DFT results

crystal, symmetry, case, experiment, method, remark, result
Sc5InN6, C2/m, -, -, MACE-MPA-0 (machine-learned potential), -, bulk modulus 187 GPa
epsilon-FeSi, P213, +1.6% uniaxial strain along [111], -, PBE, -, "energy relative to the unstrained cell 3.078 meV/atom; uniaxial stress, positive in tension 5.654 GPa"
AlBN2, Cmm2, -, -, HSE06, -, calculated smallest direct gap 3.635 eV
Ba3Co4Ge16, I4/mmm, -, -, PBE, -, volume 20.1 Å³ per atom
CaPbTi2O6, P4mm, under uniaxial strain of -2.4% in the [110] direction, -, PBEsol, -, lattice constant a 3.798 Å; lattice constant c 8.437 Å; density 5.991 g/cm³; mean distance to the nearest neighbour 1.977 Å; shortest distance from Pb to its first shell of neighbours 2.529 Å; longest distance from Pb to its first shell of neighbours 2.758 Å
In2AlGaSb3As, Cm, -, -, HSE06+D3(BJ)-ATM, -, calculated band gap 0.67 eV
Ba2TiSnO6, Pmm2, -2.4% biaxial strain parallel to (100), -, rigid-ion Morse (force field), doubtful, "energy relative to the unstrained cell 13.76 meV/atom; mean in-plane stress, positive in tension -7.140 GPa"
SiGeO4, I-4m2, -, -, PET-OMAD-S (machine-learned potential), -, volume 9.5 Å³ per atom
rock-salt TaC, Fm-3m, -, "C44 153 GPa (B1, single crystal, ultrasonics), Poisson's ratio 0.24 (experiment of Brown et al. 1966), Debye temperature 616 K (calorimetric, per gram-atom of alloy, low-temperature heat capacity)", PBE, -, elastic constant C44 183.9 GPa; Poisson's ratio (Hill average) 0.219; longitudinal speed of sound in a polycrystal 6.607 km/s; transverse speed of sound in a polycrystal 3.963 km/s; elastic Debye temperature 585.3 K
TaNb3N4, Pmm2, -, -, PBEsol, -, bulk modulus 345 GPa
Sn4C3Ge, R3m, +2.4% biaxial strain parallel to (0001), -, r2SCAN+rVV10, -, volume 19.4 Å³ per atom
TiBi2FeO6, C2/m, -, -, PBEsol, -, density of states within about 0.2 eV of the Fermi level 0.475 states/eV per atom; spin polarisation near the Fermi level -54.17 %
InCuSc2O4, P-6m2, -, -, r2SCAN, -, volume 13.5 Å³ per atom
ZrSe2, -, atomically thin sheet, -, GFN1-xTB (tight binding), -, lowest optical phonon at the zone centre (negative if imaginary) 113.8 cm⁻¹
Ga2AlN3, Imm2, -1% uniaxial strain along [010], -, PET-OMat-S (machine-learned potential), -, "energy relative to the unstrained cell 1.001 meV/atom; uniaxial stress, positive in tension -2.914 GPa"
HfNbTi2Si4, Pmmm, -, -, PBE, doubtful: it includes the strain energy of another functional's geometry, formation energy -0.45 eV per atom